Q: What does r2SCAN+rVV10 give for Cu2CdSnSe2S2 (space group #5)?
A: The enthalpy of formation is -0.5 eV atom⁻¹.

Q: What does r2SCAN meta-GGA give for B3 magnesium sulphide?
A: The average volume per atom is 23 Å^3/atom.
In the lab, MgS (Fm-3m) shows a volume of 17.61 Å³/atom (diffraction).

Task: estimate the r2SCAN meta-GGA result for V2GaC (space group P63/mmc).
Answer: enthalpy of formation -0.6 eV atom⁻¹

Q: What does the study of a defect in HSE06 (with r2SCAN+rVV10's lattice and size correction) give for O in an interstitial position in Ag2In2Se3S (space group #5)?
A: The depth of the defect donor level from the conduction band edge (HSE06 hybrid functional) is 1.02 eV and the HSE06 energy separation between the deepest defect level and the nearest band edge is 0.12 eV.

Q: What does derived from HSE06, and from the study of doping limits (r2SCAN, against HSE06's band edges) give for ZB gallium(III) arsenide?
A: The energy difference between the n-type and p-type doping limits is 2.60 eV.

Q: What does r2SCAN meta-GGA give for Y36Ir12CO12 (space group #1) (nonmagnetic calculation)?
A: The average volume per atom is 20 Å^3/atom.

Q: What does r2SCAN+rVV10 give for Pt2InTe3 (space group #164)?
A: The modulus of elasticity in shear is 29 GPa and the Young's modulus E is 74 GPa.

Task: estimate the r2SCAN meta-GGA result for KAgMg2F6 (space group #123).
Answer: mass density 4.19 g/cc, E_compound − E_competing phases 9 meV/atom and cohesive energy (E_coh) 4.41 eV atom⁻¹